First-principles data

zinc-blende indium phosphide (space group F$\bar{4}$3m), +1.5% [001] uniaxial strain by PBEsol → atomic volume 25.5 Å^3/atom [lab value: unstrained InP (F-43m): volume 25.03 Å³/atom (diffraction)]
ordered Ga$_{0.5}$In$_{0.5}$P (space group P3m1) by PET-OMat-S (machine-learned potential) → atomic volume 23.6 Å^3/atom
ordered CuI$_{0.5}$Br$_{0.5}$ (space group P$\bar{4}$m2) by PET-OMAD-S (machine-learned potential) → atomic volume 24.1 Å^3/atom
cubic magnesium silicide, -1.5% [001] uniaxial strain by PW91 → atomic volume 21.2 Å^3/atom [lab value: unstrained Mg2Si (Fm-3m): volume 21.34 Å³/atom (diffraction)]
CsCl-type ZnY by PBE → atomic volume 22.8 Å^3/atom [lab value: volume 22.90 Å³/atom (diffraction)]
cubic lutetium dihydride by LDA → atomic volume 9.9 Å^3/atom [lab value: volume 10.62 Å³/atom (diffraction)]
CrTiC$_2$ (space group R$\bar{3}$m) by PET-OMat-S (machine-learned potential) → atomic volume 9.3 Å^3/atom
KLi3I4 (space group Pm-3m) by PET-OMAD-S (machine-learned potential) → atomic volume 31.3 Å^3/atom
antiperovskite InSc$_3$C by LDA → atomic volume 17.6 Å^3/atom
MgSrSi (space group P$\bar{6}$m2) by PBEsol → atomic volume 26.9 Å^3/atom
NaCl-type silver chloride by r2SCAN → atomic volume 21.3 Å^3/atom [lab value: volume 21.33 Å³/atom (diffraction)]
PtRuW$_2$ (space group Pmm2) by PBEsol → atomic volume 14.8 Å^3/atom
ordered Mg$_{0.5}$Zn$_{0.5}$Se (space group P6$_3$mc) by LDA+U → atomic volume 23.5 Å^3/atom
CsCl-type CdSc by r2SCAN → atomic volume 21.8 Å^3/atom
AlB2-type HfB2 (space group P6/mmm) by PBE → atomic volume 10.0 Å^3/atom [lab value: volume 9.90 Å³/atom (diffraction)]
rock-salt MgSe (space group Fm-3m), at 6 GPa by r2SCAN → atomic volume 18.9 Å^3/atom
BAl2P2As (space group I-4m2) by PBE → atomic volume 18.4 Å^3/atom
calcite-type lutetium borate by PBE → atomic volume 11.6 Å^3/atom [lab value: volume 11.31 Å³/atom (diffraction)]
ordered CdS$_{0.5}$Te$_{0.5}$ (space group P$\bar{4}$m2) by PBEsol → atomic volume 29.3 Å^3/atom
wurtzite mercury sulfide by Stillinger-Weber (force field) → atomic volume 25.1 Å^3/atom [lab value: HgS (F-43m): volume 25.05 Å³/atom (diffraction)]
GaIn$_2$N$_3$ (space group P$\bar{3}$m1), biaxially strained by +2% in the (0001) plane by MACE-MPA-0 (machine-learned potential) → atomic volume 12.2 Å^3/atom
ZrPt2Si2 (space group I4/mmm) by PET-OMAD-S (machine-learned potential) → atomic volume 15.7 Å^3/atom
InKSe$_2$ (space group I4/mcm) by PET-OMAD-S (machine-learned potential) → atomic volume 27.6 Å^3/atom [lab value: InKSe2 (C2/c): volume 31.17 Å³/atom (diffraction)]
rock-salt ZrC (space group Fm-3m) by LDA → atomic volume 12.6 Å^3/atom [lab value: volume 12.98 Å³/atom (298 K, diffraction)]